Benchmark for Ca5Rh19P12 (P-62m)

### Volume
| source | value | notes |
|---|---|---|
| r²SCAN | 14.89 Å³/atom | calculated |
| expt. | 14.81 Å³/atom | diffraction |